First-principles data

Zr2RuSi2 (Immm)
functional: r²SCAN+SOC
average volume per atom: 16.7 Å^3/atom

WMoIrRh (Pmmm)
functional: r²SCAN+SOC
average volume per atom: 14.7 Å^3/atom

Co2NiAl3 (P4/mmm)
functional: DFT-r2SCAN
average volume per atom: 11.4 Å^3/atom

Ag2SiSe3 (C2/c)
functional: DFT-r2SCAN
average volume per atom: 24.9 Å^3/atom

PdPtNi₂GeSi (P4mm, No. 99)
functional: DFT-HSE06
average volume per atom: 12.9 Å^3/atom

Lu₂ZrN₃ (P3̄m1, No. 164)
functional: DFT-PBEsol
average volume per atom: 12.5 Å^3/atom

TiIrZnAl (F4̄3m, No. 216), uniaxial [111] strain of -3%
functional: MS0
average volume per atom: 14.0 Å^3/atom

PbCdSe₂ (R3m, No. 160)
functional: vdW-DF2
average volume per atom: 37.3 Å^3/atom

CuGe2P3 (Cm)
functional: DFT-PBEsol
average volume per atom: 19.0 Å^3/atom

Pb₃Ge₅ (Amm2, No. 38), biaxially strained by +1.5% in the (010) plane
functional: DFT-HSE06
average volume per atom: 30.0 Å^3/atom

LaGe₅ (Immm, No. 71), biaxially strained by +2.25% in the (100) plane
functional: DFT-HSE06
average volume per atom: 21.6 Å^3/atom

In₄P₃Sb (R3m, No. 160)
functional: DFT-PBEsol
average volume per atom: 27.5 Å^3/atom

Ba2Cu2CoO2S2 (I4/mmm), at 9 GPa
functional: DFT-PBEsol
average volume per atom: 15.0 Å^3/atom

In₃AsS₂ (Immm, No. 71)
functional: DFT (LDA)
average volume per atom: 21.4 Å^3/atom

CaSnSSe (Pmm2, No. 25)
functional: DFT-r2SCAN
average volume per atom: 25.8 Å^3/atom

cubic ZrN, biaxially strained by +3% in the (111) plane
functional: DFT-PBEsol
average volume per atom: 12.2 Å^3/atom
measured: unstrained ZrN (Fm-3m): volume = 11.99 Å³/atom (diffraction)

Sc₂InAl₃N₆ (P3̄m1, No. 164), biaxially strained by -0.8% in the (0001) plane
functional: PET-OMAD-S (machine-learned potential)
average volume per atom: 9.8 Å^3/atom

BaMg₂O₃ (Immm, No. 71), biaxially strained by +1.6% in the (100) plane
functional: SG4
average volume per atom: 13.3 Å^3/atom

o-HfO₂ (Pca2₁, No. 29), biaxially strained by -1% in the (100) plane
functional: SCAN+rVV10
average volume per atom: 10.7 Å^3/atom
measured: unstrained HfO2 (P21/c): volume = 11.53 Å³/atom (diffraction)

CsZnTlF₄ (I4mm, No. 107), uniaxial [001] strain of +2%
functional: DFT-PBEsol
average volume per atom: 18.2 Å^3/atom

NaO₃ (P2₁, No. 4)
functional: DFT-PBEsol
average volume per atom: 13.4 Å^3/atom
measured: NaO3 (Imm2): volume = 13.33 Å³/atom (diffraction)

RuCoNiAl₃ (P4mm, No. 99), biaxially strained by +1% in the (110) plane
functional: HSE03
average volume per atom: 12.3 Å^3/atom

Ba₆HfO₈ (Fm3̄m, No. 225)
functional: DFT-r2SCAN
average volume per atom: 20.8 Å^3/atom

CdNiC₂O₆ (R3̄, No. 148), biaxially strained by -1% in the (0001) plane
functional: SevenNet-0 (machine-learned potential)
average volume per atom: 10.5 Å^3/atom